* Cu$_{0.467}$Pd$_{0.533}$RhO$_2$ (R$\bar{3}$m), random substitutional alloy: r2SCAN meta-GGA formation energy from the elements -0.75 eV per atom
* TiMoN$_2$ (Pmmn): r2SCAN meta-GGA formation energy from the elements -1.19 eV per atom
* ZrBr (R$\bar{3}$m): r²SCAN+rVV10 formation energy from the elements -1.18 eV per atom
* cubic ReO$_3$: r2SCAN meta-GGA formation energy from the elements -1.76 eV per atom; vs experiment: formation enthalpy -588.9 kJ/mol (298 K, Barin thermochemical tables)
* LuAg$_2$Au$_2$ (I4/m), random substitutional alloy: r2SCAN meta-GGA formation energy from the elements -0.45 eV per atom
* Al2.5Ni1.5C3 (R-3m), random alloy: r2SCAN meta-GGA formation energy from the elements 0.27 eV per atom
* Sn$_2$TeBr$_2$ (R$\bar{3}$m): r²SCAN+rVV10 formation energy from the elements -0.56 eV per atom
* Ta$_2$O$_5$ (C2): r2SCAN meta-GGA formation energy from the elements -2.68 eV per atom; vs experiment: Ta2O5 (phase not stated): formation enthalpy -2050 kJ/mol (298 K)
* W$_{0.881}$Mo$_{0.119}$S$_2$ (P6$_3$/mmc), random substitutional alloy: r²SCAN+rVV10 formation energy from the elements -0.93 eV per atom
* B1 MgSe: r2SCAN meta-GGA formation energy from the elements -1.46 eV per atom; vs experiment: formation enthalpy -272 kJ/mol (NaCl type (B1), 298 K)
* Zr$_2$NiPAs (P6$_3$/mmc), random substitutional alloy: r2SCAN meta-GGA formation energy from the elements -1.28 eV per atom
* PtSi$_3$P$_2$ (P1): r2SCAN meta-GGA formation energy from the elements -0.46 eV per atom